DFT results

r²SCAN predicts that Ni2CuPb (Pmmn) has a mean atomic volume of 13.8 Å³ per atom.
r²SCAN gives AuCo4Cu5Hf6 (Amm2) (at 16 GPa) a mean atomic volume of 14.2 Å³ per atom.
In experiments on RhAs (Pnma), the volume is 15.09 Å³/atom (diffraction). PET-OMat-S (machine-learned potential) gives RhAs (P63/mmc) a mean atomic volume of 16.6 Å³ per atom.
SOGGA predicts that InPbSb (R3m) has a mean atomic volume of 29.8 Å³ per atom.
MACE-MPA-0 (machine-learned potential) predicts that IrPb2 (C2/m) has a mean atomic volume of 23.8 Å³ per atom.
GGA-PBEsol predicts that Ag3BGa2O12Zn6 (I222) has a mean atomic volume of 11.8 Å³ per atom.
HSE predicts that Ge2N8SiSn3 (R3m) has a mean atomic volume of 11.1 Å³ per atom.
HSE gives O3PtSr (Cmcm) a mean atomic volume of 12.4 Å³ per atom.
Experimentally, unstrained La2NiO4 (I4/mmm) has a volume of 13.52 Å³/atom (diffraction). GGA-PBEsol predicts that La2NiO4 (I4/mmm) (+1% biaxial strain parallel to (001)) (remark: doubtful) has a mean atomic volume of 13.0 Å³ per atom.
PET-OMAD-S (machine-learned potential) gives Cs2Hg2Te3 (C2/m) (remark: doubtful: it relaxed to a cell whose proportions differ from the given one's by over 8%) a mean atomic volume of 40.7 Å³ per atom.
PBE+U gives FeLa2O5Sr (I4/mcm) a mean atomic volume of 15.4 Å³ per atom.
r²SCAN predicts that GaInNNi6 (P4_2/mmc) has a mean atomic volume of 11.3 Å³ per atom.
r²SCAN predicts that AsIn5N3P (R3m) has a mean atomic volume of 19.7 Å³ per atom.
GGA-PBEsol gives AlCuPt (Imma) (at 2.5 GPa) a mean atomic volume of 13.1 Å³ per atom.
TM predicts that Ru2AgNiAl4 (P4mm) has a mean atomic volume of 13.5 Å³ per atom.
When InNi2 (P63/mmc) is measured, the volume is 12.97 Å³/atom (diffraction). r²SCAN predicts that InNi2 (Pnma) has a mean atomic volume of 13.5 Å³ per atom.